r2SCAN predicts that the (010) surface of orthorhombic TiB (titanium monoboride) (Pnma, #62) (slab thickness = 9.1 Å) has a theoretical band gap of 0.0 eV. Experiment gives bulk TiB (Pnma) a band gap of 0 eV (a metal, no gap).
revTPSS predicts that HfGe2Si3N8 (Cm) has a harmonic mean of the directional hole effective masses of 0.591 m_e.
PBE predicts that a neutral Li interstitial in CuPt-ordered Ga2AsSb (R3m) (52-atom cell) (remark: doubtful) has an average DOS within approximately ±0.4 eV of the Fermi level of 0.077 states/eV per atom.
PBEsol predicts that substitutional Te on the Br site (Te_Br) in B2 potassium bromide (1 out of 16) has a net magnetic moment of the simulation cell (spin only) of 1 μ_B and a maximum local spin moment of 0.558 μ_B.
r2SCAN+D4 gives the (0001) surface of rhombohedral Ag (silver) (R-3m, #166) (slab thickness = 21.3 Å) an average DOS within approximately ±0.2 eV of the Fermi level of 0.280 states/eV per atom.
PBE+D3(BJ) predicts that substitutional Al on the Mo site (Al_Mo) in 2H-molybdenum diselenide (+3% biaxial strain in the (0001) plane, 1/8 doping) (remark: doubtful) has a net magnetic moment of the simulation cell (spin only) of 0.436 μ_B and a maximum local spin moment of 0.086 μ_B.
PBEsol gives an orthorhombic LiBiSeTe(100) slab (Pmn21, #31) (slab thickness = 4.5 Å) a γ_surf of 0.2 J m-2.
r2SCAN gives InGaAl2Se6 (R3) (remark: doubtful: it includes the strain energy of another functional's geometry) a formation energy of -0.7 eV per atom.
PBE gives a neutral vacancy on the Se sublattice (V_Se) in orthorhombic Na2SeO4 (sodium selenate) (Fddd, #70) (28-atom cell, chemical potentials of the pure elements) a ΔE_f of 10.4 eV.
PBEsol predicts that an orthorhombic Hg2ZnTe3(010) slab (Imm2, #44) (slab thickness = 13.8 Å) (remark: doubtful: it includes the strain energy of another functional's geometry) has a γ_surf of 0.2 J m-2.
r2SCAN+D3(BJ) predicts that an ultrathin sheet of hexagonal gallium(II) sulfide (3 layers thick) has an ionisation energy of 6.1 eV. Measurements on GaS (P63/mmc) find an ionisation energy of 6.5 eV (ultraviolet photoemission in ultrahigh vacuum).
PET-OMat-S+D3(BJ) (machine-learned potential) gives rhombohedral Zn2PBr (R3m, #160) a bulk modulus B_0 of 36 GPa.
SevenNet-0+D3(BJ) (machine-learned potential) gives substitutional Pb on the Sb site (Pb_Sb) (site 2 of 4) in triclinic ordered Sb2S2.5Se0.5 (P1, #1) (1 out of 12) a ΔE_sub of -0.5 eV.
LAK gives N substituting for C (site 3 of 3) in Zr3Ta2C5 (R-3m) (20% N) an average DOS within approximately ±0.4 eV of the Fermi level of 0.251 states/eV per atom.
optB88-vdW predicts that a hexagonal AlHfN2F(11-20) slab (P-6m2, #187) (slab thickness = 10.0 Å) (remark: doubtful: it includes the strain energy of another functional's geometry) has a γ_surf of 1.3 J m-2.
PBEsol gives ScGa2N3 (Cmc21) an average bond length from Sc to its 4 closest atoms of 2.095 angstrom.